Relaxed structures from a DFT study of α-Ga2O3 (R-3c) with Si on 6.25% of the Ga sites (2.6×10²¹ cm⁻³); periodic array of neutral dopants, at the undoped r2SCAN lattice

They can include metastable forms, forms that only their symmetry keeps from distorting, and reference structures, such as a clean host or a free molecule. Many lattices were held, and may come from another functional.

A doped cell (Ga15SiO24), relaxed in r2SCAN on the undoped crystal's lattice:
{"group": "R3", "cell": {"a": 9.971, "c": 13.444}, "sites": [["Ga", "3a", 0, 0, 0.1447], ["Ga", "3a", 0, 0, 0.3552], ["Ga", "3a", 0, 0, 0.6374], ["Ga", "9b", 0.0007, 0.4985, 0.1449], ["Ga", "9b", 0.0022, 0.5024, 0.8548], ["Ga", "9b", 0.0045, 0.505, 0.3583], ["Ga", "9b", 0.0051, 0.5025, 0.6431], ["O", "9b", 0.0022, 0.6501, 0.2526], ["O", "9b", 0.0029, 0.3502, 0.7477], ["O", "9b", 0.0134, 0.8318, 0.0837], ["O", "9b", 0.0161, 0.1866, 0.584], ["O", "9b", 0.144, 0.1421, 0.7547], ["O", "9b", 0.1543, 0.0025, 0.2497], ["O", "9b", 0.1603, 0.0087, 0.9088], ["O", "9b", 0.1656, 0.681, 0.0842], ["Si", "3a", 0, 0, 0.847]]}
